DFT results

Compound	Symmetry	Case	Method	Remark	Result	lab value
GeBi2S2Te2	-	sheet, +0.8% uniaxial strain in its plane, at right angles to a shortest lattice vector	PET-OMat-S (machine-learned potential)	without LO-TO splitting	top zone-centre optical mode 222 1/cm	-
BiSbSeTe2	P21/m	+0.8% (010) biaxial strain	PBE+D3(BJ)	without LO-TO splitting	top zone-centre optical mode 170 1/cm	-
Ga2AlN3	P3m1	-	PBEsol	without LO-TO splitting	top zone-centre optical mode 746 1/cm	-
WMoTe4	-	sheet	LDA	-	electron affinity χ 3.82 eV	-
Ni2PI	R-3m	-	PBEsol	-	near-Fermi-level density of states (DOS, window half-width ≈ 0.2 eV) 0.669 states/eV per atom; average Fermi velocity 3.895 10⁵ m/s	-
SnSi2O6	C222	on the lattice of GeSi2O6	PBEsol	doubtful	direction-averaged hole mass m_h (harmonic mean) 2.074 mₑ	-
ordered AlP0.5As0.5	R3m	-2.4% (0001) biaxial strain	r2SCAN	-	energy relative to the unstrained structure 15.27 meV per atom; mean in-plane stress (negative in compression) -4.820 GPa	-
cubic scandium(III) nitride	-	-	SevenNet-0 (machine-learned potential)	without LO-TO splitting	top zone-centre optical mode 217 1/cm	ScN (Fm-3m): highest zone-centre phonon 340.7 cm⁻¹ (film, spectroscopic ellipsometry)
VTaGe4	Pmc21	-	LDA+SOC	-	near-Fermi-level density of states (DOS, window half-width ≈ 0.4 eV) 0.583 states/eV per atom	-
LaZr3Si4	Pm	-2.25% biaxial strain in the (001) plane	r2SCAN	-	distance from silicon to the furthest atom in its first coordination sphere 3.239 Å; perpendicular strain ε_⊥ along the (001) normal 2.257 %	-
HfZrTi2Si8	Cm	-0.5% (001) biaxial strain	PET-OMAD-S (machine-learned potential)	-	cell volume per atom 14.9 Å3/atom	-
Ge2HfSnO6	P4/mmm	-	PBE	-	computed minimum direct band gap 1.612 eV	-
ordered In0.5Al0.5N	P3m1	-1% (0001) biaxial strain	PBE	-	computed bandgap energy 0.96 eV	In0.5Al0.5N (alloy, wurtzite, P63mc): optical gap 2.56 eV (film, sputtered on sapphire, degenerate n-type 10^20-10^21 cm-3, Burstein-Moss shifted)
ordered Sn0.5Ge0.5Se2	P2/m	-1.5% (100) biaxial strain	vdW-DF-cx	doubtful	near-Fermi-level density of states (DOS, window half-width ≈ 0.2 eV) 0.163 states/eV per atom	-
ordered In0.4Al0.6N	R-3m	-1.2% (0001) biaxial strain	LDA	-	direction-averaged hole mass m_h (harmonic mean) 0.710 mₑ	-
DyAuGe	P63mc	-	MACE-MPA-0 (machine-learned potential)	-	formation energy -0.84 eV atom⁻¹	-
rock-salt germanium(II) telluride	-	-	LDA+SOC	-	computed bandgap energy 0.27 eV	GeTe (amorphous): optical gap 0.7 eV (amorphous)
In3GaSe2S2	R3m	+3% (0001) biaxial strain	MACE-MPA-0+D3(BJ) (machine-learned potential)	-	energy relative to the unstrained structure 14.62 meV per atom; mean in-plane stress (negative in compression) 2.715 GPa	-
SrPbTi2O6	P4/mmm	-1% (001) biaxial strain	r2SCAN	-	perpendicular strain ε_⊥ along the (001) normal 0.733 %	-
Cs4BiVCl12	R-3m	-	PBE	-	net magnetic moment μ 0.00 μB per atom	-
Ba3Hf3Al2As2	P-4m2	-	PBEsol	-	computed bandgap energy 0.00 eV	-
SiGe	P21/m	+2% biaxial strain in the (001) plane, other dimensions held	r2SCAN	-	effective mass of electrons 0.16 mₑ	-
ZrSiO4	F-43m	on the lattice of TiSiO4	GLLB-SC	-	computed bandgap energy 10.00 eV	unstrained ZrSiO4 (phase not stated): band gap 6.5 eV
ordered In0.4Al0.6As	C2	+1% (001) biaxial strain	PBE	-	effective mass of electrons 0.05 mₑ	-